Formula, Symmetry, Case, lab value, Method, Remark, Result
CdO, -, "(001) film, about 7 Å thick, with Cu for the outermost Cd", -, PBE, -, work function 5.72 eV
orthorhombic platinum monogermanide(001), -, 9.2 Å film, -, PBE, -, mean distance to the nearest neighbour 2.510 Å; distance between the film's outermost nuclei 8.425 Å; shortest distance between two atoms 2.473 Å
wurtzite indium antimonide(101̄0), -, 15.9 Å film, -, SevenNet-0 (machine-learned potential), -, surface energy 0.29 J/m²
Sn₂GeSiO₈, #65, "In_Sn, 1 in 4", -, PBEsol, -, substitution energy 2.09 eV
Ga₂In₃PAs₄(112̄0), #160, 6.3 Å film, -, PBE, -, surface energy 0.51 J/m²
SrB₆ (strontium hexaboride), #221, "(110) slab, 11.9 Å film", -, r2SCAN, -, surface energy 3.04 J/m²
A-type lutetia, #164, -, Lu2O3 (I213): volume = 13.94 Å³/atom (diffraction), PBE, -, volume 12.7 Å³ per atom
AlInTi₄C₂, #187, "V_Al⁰, under -1.5% of biaxial strain in the (0001) plane, 32-atom cell, from the pure elements", -, PBEsol, -, defect formation energy 3.07 eV
hexagonal tantalum disilicide, -, -, -, PW91, -, density of states within about 0.2 eV of the Fermi level 0.364 states/eV per atom
Ru₃YB₂, #191, -, "a = 5.483, c = 3.022 Å (295 K, powder X-ray diffraction)", PBEsol, -, lattice constant a 5.450 Å; lattice constant c 2.998 Å
chalcopyrite-type zinc silicon phosphide(110), -, 9.5 Å film, -, r2SCAN, -, mean distance to the nearest neighbour 2.245 Å; distance between the film's outermost nuclei 8.388 Å; shortest distance between two atoms 2.131 Å
ordered Sn₀.₅Ge₀.₅, #156, "V_Ge⁰ (next to 3 Ge and 1 Sn), 32-atom cell, Sn-rich", -, PET-MAD-S 1.6 (machine-learned potential), -, defect formation energy 0.96 eV
Co₂MoB₄(001), #71, 12.3 Å film, -, PBEsol, -, surface energy 2.66 J/m²
C15 CaAl2, Fd-3m, "La substituting for Ca, 6.25% La", -, PBE+D4, -, density of states within about 0.4 eV of the Fermi level 0.527 states/eV per atom
Cu₂Ti(001), #63, 4.4 Å film, -, PBEsol, -, density of states within about 0.2 eV of the Fermi level 0.801 states/eV per atom
WGeSi, -, "(110)-cut slab, about 9 Å thick, with V for the outermost Ge", -, PBEsol, -, calculated band gap 0.00 eV
NbTiO₄(100), #44, 5.9 Å film, -, PBEsol, -, work function 3.77 eV
SnGe₂Te₃(010), #8, 4.3 Å film, -, PBE, -, electron affinity 4.12 eV
dhcp Al, P63/mmc, "(10-10) surface, 7.4 Å film", Al (Fm-3m): mean surface energy = 1.08 J/m² (at the melting point), PBE, -, surface energy 0.84 J/m²
TlSe-type TlInS2, I4/mcm, -, -, r2SCAN, -, lattice constant a 7.902 Å; lattice constant c 6.699 Å; density 6.087 g/cm³; mean distance to the nearest neighbour 2.711 Å; shortest distance between two atoms 2.499 Å
ordered In₀.₅Ga₀.₅N, -, "(112̄0)-cut slab, about 8 Å thick (on the ordered crystal's own axes), with Al for the outermost In", -, PBE0@PBE, -, calculated band gap 2.85 eV
ScInN2, R-3m, "(10-10) surface, 5.6 Å film", -, r2SCAN+D3(BJ), -, surface energy 3.04 J/m²
beta-silicon carbide, -, -, -, PET-OMat-S (machine-learned potential), -, energy of mixing from C and Si in the Fd-3m structure -267.2 meV/atom
Ga₃AsSb₂, #156, "V_Sb⁰ (site 1 of 2), 24-atom cell", -, PBEsol, -, mean outward shift of the defect site's first shell of neighbours -0.268 Å; largest shift of a host atom 0.902 Å
BiSb, R3m, "(11-20) surface, 4.4 Å film", -, PBEsol, doubtful, work function 4.36 eV
GeSiO4, C2, "neutral F interstitial, 36-atom cell, from the pure elements", -, PBEsol, -, defect formation energy 0.13 eV
M'-type lutetium tantalate(010), -, 10.8 Å film, -, PBEsol, -, electron affinity 3.65 eV
GeO₂ (germania), -, "(101)-cut slab, about 7 Å thick", -, LAK, -, electron affinity 6.00 eV
LiNbO3-type magnesium metasilicate, -, "V_Mg⁰, 40-atom cell", -, PBEsol, -, net spin moment of the cell 2 μB; largest spin moment on one atom 0.205 μB
Ge₂SiN₄, #122, "Sb_Ge, 1 in 8", -, PBE, "doubtful: the moment doesn't fit the electron count, so bands are partly filled on this k-mesh", net spin moment of the cell 0.629 μB; largest spin moment on one atom 0.118 μB
AlNbTe4, P2/m, "sheet, 1 layer", -, PET-OMat-S (machine-learned potential), doubtful: it includes the strain energy of another functional's geometry, energy of formation -0.30 eV per atom
Al₃Ga₂InTe₆, -, "Cd_Ga in a sheet, 1 in 6", -, PBE, doubtful, electron affinity 4.84 eV